Compound  Symmetry  Case  Theory  Remark  Result  experimental value
L10 VRh  -  Cd substitutional on Rh, 1 in 16  r2SCAN  -  cell parameter a 2.720 Å; c-axis length 3.668 Å; doped-site bond distance d_avg, averaged over the 12 nearest neighbours 2.762 Å; relative variation of the volume per atom 1.262 %  -
16H polytype of cadmium iodide  P63mc, No. 186  -  PET-MAD-S 1.6+D3(BJ) (machine-learned potential)  -  volume 36 Å^3/atom  volume = 35.47 Å³/atom (diffraction)
(010)-oriented SrAg2GaSn surface  Imm2, No. 44  9.0 Å film  PBEsol  -  workfunction 3.7 eV  -
WCr  Pm-3m  (110) surface, 10.6 Å film  r2SCAN  -  calculated Eg 0.0 eV  -
TaWS3Se  Pm, No. 6  Te substitutional on S (site 6 of 6), 1 in 12  r2SCAN+D3(BJ)  doubtful: the cells may differ in a second way, such as a distortion that only some of them made, so their differences needn't come from the stated change  near-Fermi-level density of states (DOS, window half-width ≈ 0.4 eV) 0.394 states/eV per atom  -
La3Co2Ge4  C2/m, No. 12  As substitutional on Ge (3-fold site), 1 in 12  LDA  doubtful: it includes the strain energy of another functional's geometry  energy of substitution -0.8 eV  -
Sc2PtSn  P21/m, No. 11  -  r2SCAN  doubtful: the average over energy may be far from the value at the Fermi level itself, and can even change the other way  near-Fermi-level density of states (DOS, window half-width ≈ 0.4 eV) 0.361 states/eV per atom  -
CrInSe3  Cmc21, No. 36  -  rev-vdW-DF2  -  formation enthalpy -0.4 eV atom⁻¹  -
In4Sn5  I4/mmm, No. 139  neutral In vacancy, 27-atom cell  HSE06  -  near-Fermi-level density of states (DOS, window half-width ≈ 0.4 eV) 0.422 states/eV per atom  -
barium indate  Ima2, No. 46  Al substitutional on In (4-fold site), 1 in 8  PBEsol  -  energy of substitution -3.8 eV  -
ErNi4Cd  F-43m, No. 216  Pd substitutional on Ni, 1 in 16  r2SCAN  -  energy of substitution -0.4 eV  -
CaZnGa3  I4mm, No. 107  -  PET-MAD-S 1.6 (machine-learned potential)  without LO-TO splitting  highest-frequency Γ mode without LO–TO splitting 240 1/cm  -
Y4GeBiSe2  P2/m, No. 10  -  r2SCAN+SOC  -  near-Fermi-level density of states (DOS, window half-width ≈ 0.4 eV) 0.273 states/eV per atom  -
aluminum vanadate  Pnc2, No. 30  neutral O vacancy (next to 1 Al and 1 V), 24-atom cell, from the pure elements  PBEsol  -  defect formation energy 4.4 eV  -
Sb2S2Te  R-3m, No. 166  ultrathin sheet, 2 layers  rMS-RPBEl  -  electron affinity χ 4.6 eV  -
(100)-oriented Ni5Zn2As surface  I4/mmm, No. 139  7.2 Å film  HSE06  -  workfunction 4.6 eV  -
TiSTe  R-3m, No. 166  -  optB88-vdW  -  near-Fermi-level density of states (DOS, window half-width ≈ 0.2 eV) 0.409 states/eV per atom  -
Bi3SbO2S4  Cm, No. 8  -  HSE06  -  lowest photon energy hν with α ≥ 10 μm⁻¹ 2.567 eV; power reflection coefficient at 589 nm 32.73 %; real refractive index (589 nm) 3.674; 589 nm extinction coefficient 0.004; real refractive index (193 nm) 1.337; 193 nm extinction coefficient 2.058  -
MgTaPt2  -  (110)-oriented film, about 12 Å thick  LDA  -  workfunction 4.7 eV  -
Ba4Rh2AgAuN2  I4/mmm, No. 139  -  r2SCAN  -  formation enthalpy -0.6 eV atom⁻¹  -
rock-salt GaTe  Fm-3m  (110) surface, 10.2 Å film  TASK  -  workfunction 4.5 eV  -
BeZnS2  Pmn21  -  r2SCAN  -  electron band mass 0.39 m_e  -
ferroelectric lithium niobate  -  As substitutional on Li, 1 in 8  r2SCAN+D3(BJ)  doubtful: the moment doesn't fit the electron count, so bands are partly filled on this k-mesh  calculated widest band gap in the vicinity of the Fermi level 2.358 eV; calculated HOMO-LUMO energy gap ΔEHL 0.000 eV  undoped LiNbO3 (R3c): optical gap = 3.8 eV (optical absorption)
(11-20)-oriented PdNiCuIn2 surface  P3m1, No. 156  4.3 Å film  r2SCAN  -  workfunction 4.4 eV  -